First-principles data

Task: estimate the r²SCAN result for ordered Sn0.5Ge0.5 [F-43m].
Answer: calculated VBM–CBM gap 0.00 eV

Q: What does GGA-PBE give for ordered PdSe0.75S1.25 [R3]?
A: The DOS near EF (about ±0.4 eV) is 0.600 states/eV per atom.

Task: estimate the SevenNet-l3i5+D3(BJ) (machine-learned potential) result for Ge1 O8 Pb2 Si1 [Pm] (remark: without LO-TO splitting).
Answer: ω_max(Γ) 807 cm^-1

Task: estimate the GGA-PBE result for ordered Mg0.25Zn0.75O [P3m1] (under biaxial strain of -3% in the (0001) plane).
Answer: calculated min. direct gap 1.055 eV
When Mg0.25Zn0.75O (alloy, P63mc) is measured, the band gap is 3.83 eV (film, optical absorption).